According to revTPSS, ordered W₀.₅Mo₀.₅O₃ (space group P4/mmm) (remark: doubtful) has a DOS within ~0.2 eV of E_F of 0.072 states/eV per atom.
At the GGA-PBEsol level, Ta3W2C5 (space group R-3m) (+3% biaxial strain in the (0001) plane) shows a DOS within ~0.2 eV of E_F of 0.405 states/eV per atom, an energy difference ΔE with respect to the unstrained lattice of 36.42 meV atom⁻¹ and a mean in-plane stress (negative in compression) of 17.16 GPa.
According to LDA, GaGe₂SbTe₅ (space group P3m1) (ε_biax = +1.5% in the (0001) plane) (remark: doubtful) has a DOS within ~0.2 eV of E_F of 0.267 states/eV per atom.
At the r²SCAN+D3(BJ) level, PbZnSe2 (space group R-3m) (at 1 GPa) shows a DOS within ~0.2 eV of E_F of 0.027 states/eV per atom.
According to GGA-PBE, AlCHfNb (space group P3̄m1) has a DOS within ~0.2 eV of E_F of 0.329 states/eV per atom.
At the GGA-PBEsol level, LaFe3Pb2 (space group P6/mmm) (at 3 GPa) shows a DOS within ~0.2 eV of E_F of 0.988 states/eV per atom, a spin polarization near E_F of -17.26 % and a largest local magnetic moment (spin contribution) of 2.283 Bohr magnetons.
At the GGA-PBEsol level, C₂TaV (space group I4₁/amd) (ε_[100] = +2%, uniaxial) shows a DOS within ~0.2 eV of E_F of 0.510 states/eV per atom, an energy difference ΔE with respect to the unstrained lattice of 7.957 meV atom⁻¹ and a uniaxial stress (tension positive) of 12.25 GPa.
According to LDA, SrCaAl2O6 (space group P4/mmm) (+0.75% uniaxial strain along [001]) has a DOS within ~0.2 eV of E_F of 0.641 states/eV per atom.
According to GGA-PBE, CrMoN₂ (space group P3̄m1) (ε_[11̄00] = +0.75%, uniaxial) has a DOS within ~0.2 eV of E_F of 0.659 states/eV per atom and a ⟨v_F⟩ of 4.471 10⁵ m/s.
At the GGA-PBE level, trigonal Bi₂Pt (space group P31m) (+2.4% (0001) biaxial strain, out-of-plane dimension fixed) shows a DOS within ~0.2 eV of E_F of 0.464 states/eV per atom and a mean in-plane stress (negative in compression) of 2.478 GPa.
According to vdW-DF-cx, NiAs-type MoN (ε_[112̄0] = +1%, uniaxial) has a DOS within ~0.2 eV of E_F of 0.468 states/eV per atom and a ⟨v_F⟩ of 6.906 10⁵ m/s.
According to GGA-PBE, HfNbO₆Sr₂ (space group P4/mmm) has a DOS within ~0.2 eV of E_F of 0.246 states/eV per atom.
At the GGA-PBE level, N₅Nb₂Ta₂Ti (space group R3m) shows a DOS within ~0.2 eV of E_F of 0.459 states/eV per atom.
At the TPSS level, NbMoRuCo (space group Pmmm) shows a DOS within ~0.2 eV of E_F of 1.041 states/eV per atom and a ⟨v_F⟩ of 4.580 10⁵ m/s.
According to AM05, CW (space group Cmcm) has a DOS within ~0.2 eV of E_F of 0.423 states/eV per atom and a ⟨v_F⟩ of 7.145 10⁵ m/s.
According to GGA-PBE, CuNb (space group P6₃/mmc) (remark: doubtful) has a DOS within ~0.2 eV of E_F of 0.637 states/eV per atom and an intraband plasma frequency ω_p (E ∥ c) of 2.543 eV.
According to WC, Pd₂Pt₃RuSi₃ (space group Amm2) has a DOS within ~0.2 eV of E_F of 0.453 states/eV per atom.
According to r²SCAN, ordered Ta₀.₄Nb₀.₆N (space group C2/m) has a DOS within ~0.2 eV of E_F of 0.381 states/eV per atom.
At the PW91 level, Heusler MnNi₂Sn shows a DOS within ~0.2 eV of E_F of 0.650 states/eV per atom, a ⟨v_F⟩ of 4.465 10⁵ m/s, a spin polarization near E_F of -28.71 % and a largest local magnetic moment (spin contribution) of 3.490 Bohr magnetons.
According to RPBE, HfNbSi₄Ti₂ (space group Pmmm) has a DOS within ~0.2 eV of E_F of 0.567 states/eV per atom.
According to WC, Ni (space group I4/mmm) (at 8 GPa) has a DOS within ~0.2 eV of E_F of 1.312 states/eV per atom, a ⟨v_F⟩ of 3.418 10⁵ m/s, a spin polarization near E_F of -56.78 % and a largest local magnetic moment (spin contribution) of 0.594 Bohr magnetons. As measured, Ni (Fm-3m) at ambient pressure has an ordered moment of 0.62 μB (for Ni, neutron scattering).
According to revPBE, Ta3Zr3Sb2 (space group Pmm2) has a DOS within ~0.2 eV of E_F of 1.176 states/eV per atom.
At the GGA-PBE level, Al₂Ni (space group P2₁/m) shows a DOS within ~0.2 eV of E_F of 0.464 states/eV per atom.
According to GGA-PBE, ordered Sn₀.₄Ge₀.₆ (space group R3̄m) (ε_biax = -0.8% in the (0001) plane) has a DOS within ~0.2 eV of E_F of 0.068 states/eV per atom, an energy difference ΔE with respect to the unstrained lattice of 1.461 meV atom⁻¹ and a mean in-plane stress (negative in compression) of -0.915 GPa.
At the GGA-PBE level, ordered SnS₁.₅Se₀.₅ (space group P3m1) shows a DOS within ~0.2 eV of E_F of 0.363 states/eV per atom.
According to vdW-DF-C09, HfN₄V₃ (space group Cmmm) (cell parameters taken from HfTi₃N₄) (remark: doubtful) has a DOS within ~0.2 eV of E_F of 0.729 states/eV per atom, a spin polarization near E_F of 36.03 % and a largest local magnetic moment (spin contribution) of 0.942 Bohr magnetons.
According to LDA (VWN), B1 GdN has a DOS within ~0.2 eV of E_F of 0.063 states/eV per atom, a spin polarization near E_F of 62.62 % and a largest local magnetic moment (spin contribution) of 6.952 Bohr magnetons. As measured, GdN (Fm-3m) has an ordered moment of 7 μB (film, 79.4 nm, for Gd, SQUID saturation magnetisation).
According to r²SCAN, TaO (space group Pm-3m) has a DOS within ~0.2 eV of E_F of 0.262 states/eV per atom, a Hill-averaged shear modulus G_H of 178.9 GPa, an isotropic Young's modulus in the Voigt–Reuss–Hill (VRH) scheme of 443.3 GPa, a C11 of 605.8 GPa, a C12 of 121.4 GPa and a C44 of 145.8 GPa.
At the GGA-PBE level, Cu₃PSb (space group Pmm2) (remark: doubtful) shows a DOS within ~0.2 eV of E_F of 0.352 states/eV per atom.
At the PW91 level, hcp Pd shows a DOS within ~0.2 eV of E_F of 2.468 states/eV per atom, a ⟨v_F⟩ of 2.252 10⁵ m/s, a Hill-averaged shear modulus G_H of 38.72 GPa, an isotropic Young's modulus in the Voigt–Reuss–Hill (VRH) scheme of 107.8 GPa, a Poisson's ratio (Voigt–Reuss–Hill average) of 0.392 and a longitudinal sound speed in the polycrystalline material of 4.345 km s⁻¹. Experimentally, Pd (Fm-3m) has a shear modulus of 48.3 GPa, a Young's modulus of 124 GPa (in tension) and a Poisson's ratio of 0.39 (296 K, annealed). Experimentally, Pd (fcc, Fm-3m) has a longitudinal speed of sound of 4540 m/s (293 K).
At the LAK level, PbSnTe₂ (space group Pmma) (remark: doubtful) shows a DOS within ~0.2 eV of E_F of 0.064 states/eV per atom.
According to LDA, CrN (space group P63/mmc) has a DOS within ~0.2 eV of E_F of 0.650 states/eV per atom.